We ran DFT-PBEsol on HNa in Fm-3m and found that its calculated band gap is 3.60 eV. When As₂Ga₂InSb in P3m1 is calculated with DFT-PBEsol, the formation energy is -0.14 eV per atom. We ran DFT (LDA) on CdGe₂SiTe₅ in P3m1 (biaxial ε∥ = -1.6%, (0001) plane) and found that its volume is 25.7 Å³ per atom. When MgZn₂ in C2/c is calculated with DFT (LDA) (remark: doubtful: it includes the strain energy of another functional's geometry), the formation energy is 0.01 eV per atom. As measured, MgZn2 (P63/mmc) has a formation enthalpy of -32.7 kJ/mol (298 K, tin solution calorimetry). When Al₂GaInO₆ in Cm is calculated with HSE06@PBE, the calculated band gap is 4.51 eV. When CFeMn₂Zn in P4/mmm (uniaxial strain ε = +1.6% along [001]) is calculated with MACE-MPA-0 (machine-learned potential), the volume is 11.6 Å³ per atom. We ran MACE-MPA-0 (machine-learned potential) on Ni3In2Bi2 in C2/m (+2.4% biaxial strain in the (010) plane, other dimensions held) and found that its energy relative to the unstrained cell is 8.329 meV/atom and its mean in-plane stress, positive in tension is 2.601 GPa. We ran DFT-r2SCAN on AgGeY in P-62m and found that its elastic constant C33 is 160.1 GPa, its elastic constant C44 is 65.20 GPa, its Poisson's ratio (Hill average) is 0.242, its longitudinal speed of sound in a polycrystal is 4.797 km/s, its transverse speed of sound in a polycrystal is 2.799 km/s and its elastic Debye temperature is 336.9 K. We ran PBE+D4 on cinnabar-type HgSe in P3₂21 (using the HgS cell parameters) and found that its hole mass (harmonic mean over directions) is 0.583 m_e. In experiments on unstrained HgSe (zinc blende, F-43m), the hole mass is 0.78 m_e (single value). When AuNi₃Sn₂ in P-3m1 is calculated with DFT-PBE, the volume is 15.3 Å³ per atom. We ran GLLB-SC on AlBN₂ in Amm2 (remark: doubtful) and found that its hole mass (harmonic mean over directions) is 1.267 m_e. We ran PET-MAD-S 1.6 (machine-learned potential) on A15 Mo3Ga in Pm-3n (+2% biaxial strain in the (001) plane) and found that its energy relative to the unstrained cell is 15.53 meV/atom and its mean in-plane stress, positive in tension is 8.282 GPa. We ran DFT (LDA) on tetragonal Ruddlesden-Popper Hf₂O₇Sr₃ in I4/mmm (uniaxial strain ε = -1.2% along [110]) and found that its calculated band gap is 3.48 eV. We ran DFT-PBE on CaRuO3 in I4/mcm and found that its lattice constant a is 5.435 Å, its lattice constant c is 7.936 Å, its density is 5.360 g/cm³ and its mean distance to the nearest neighbour is 2.076 Å. We ran MACE-MPA-0 (machine-learned potential) on Hg3S2Se in Cm (remark: without LO-TO splitting) and found that its highest zone-center phonon frequency is 248 cm⁻¹. We ran DFT-r2SCAN on Al₅Li₁₃ in P-3m1 and found that its density of states within about 0.4 eV of the Fermi level is 0.342 states/eV per atom. We ran MACE-MPA-0 (machine-learned potential) on AsGa₃N₂Sb₂ in Cm and found that its bulk modulus is 37 GPa. When CoO₃Y in R3c is calculated with SevenNet-0 (machine-learned potential), the volume is 11.3 Å³ per atom. When FeNiPt₂ in P-6m2 is calculated with SevenNet-l3i5 (machine-learned potential), the shear modulus (Hill average) is 62.34 GPa, the Young's modulus (Hill average) is 174.8 GPa, the elastic constant C11 is 407.3 GPa, the elastic constant C12 is 313.0 GPa, the elastic constant C13 is 217.1 GPa and the elastic constant C33 is 381.6 GPa. When FePd₃ in C2/m is calculated with MACE-MPA-0 (machine-learned potential), the formation energy is -0.07 eV per atom. As measured, FePd3 (Pm-3m) has a formation enthalpy of -63.99 kJ/mol (high-temperature direct synthesis calorimetry). When NbSe₈W₃ in P-6m2 is calculated with DFT (LDA) (remark: doubtful: it includes the strain energy of another functional's geometry), the formation energy is -0.65 eV per atom. When cotunnite-type Cl₂Sn in Pnma ((100) in-plane biaxial strain of +4.5%, no out-of-plane cell relaxation) is calculated with vdW-DF, the hole mass (harmonic mean over directions) is 1.964 m_e, the energy relative to the unstrained cell is 13.93 meV/atom and the mean in-plane stress, positive in tension is 1.487 GPa. When CSiO4 in F-43m is calculated with DFT-PBEsol, the lowest optical phonon at the zone centre (negative if imaginary) is -210.2 cm⁻¹, the mean electronic relative permittivity is 2.327, the long-wavelength refractive index (mean over directions) is 1.526 and the birefringence (extraordinary less ordinary index) is 0.000. We ran r2SCAN+rVV10 on N₂VW in Imm2 (uniaxial strain ε = +1.6% along [001]) and found that its density of states within about 0.2 eV of the Fermi level is 0.528 states/eV per atom and its mean Fermi velocity is 3.808 10⁵ m/s.